Simulation summary

Within r²SCAN, AlB2-type VB₂ [P6/mmm] is found to have a bulk modulus of 296 GPa. In the lab, VB2 (P6/mmm) shows a bulk modulus of 262 GPa (high-pressure X-ray diffraction).